Simulation summary

Task: estimate the r2SCAN result for La2MgTiO6 (P21/c) (remark: without LO-TO splitting).
Answer: maximum zone-center phonon frequency (no LO-TO splitting) 711 cm^-1
Measurements on La2MgTiO6 (P21/c) find a highest zone-centre phonon of 722.2 cm⁻¹ (powder, Raman).

Task: estimate the r2SCAN result for AgPO2F2 (C2/c) (remark: has imaginary modes; without LO-TO splitting).
Answer: maximum zone-center phonon frequency (no LO-TO splitting) 1269 cm^-1

Q: What does r2SCAN+rVV10 give for C12H16CoN2O8 (Imm2) (remark: without LO-TO splitting)?
A: The maximum zone-center phonon frequency (no LO-TO splitting) is 3379 cm^-1.

Q: What does r2SCAN give for CrCoMgS$_4$ (Imma) (remark: without LO-TO splitting)?
A: The maximum zone-center phonon frequency (no LO-TO splitting) is 408 cm^-1.

Task: estimate the r2SCAN result for HfSnF6 (Fm-3m) (remark: has imaginary modes; without LO-TO splitting).
Answer: maximum zone-center phonon frequency (no LO-TO splitting) 618 cm^-1

Task: estimate the r2SCAN+rVV10 result for La$_3$GeS$_6$ (Cmc2$_1$) (remark: has imaginary modes; without LO-TO splitting).
Answer: maximum zone-center phonon frequency (no LO-TO splitting) 327 cm^-1

Q: What does r2SCAN give for Gd$_4$B$_4$O$_{11}$F$_2$ (C2/c) (remark: without LO-TO splitting)?
A: The maximum zone-center phonon frequency (no LO-TO splitting) is 1391 cm^-1.

Q: What does r2SCAN give for A15 IrCr$_3$ (remark: without LO-TO splitting)?
A: The maximum zone-center phonon frequency (no LO-TO splitting) is 288 cm^-1.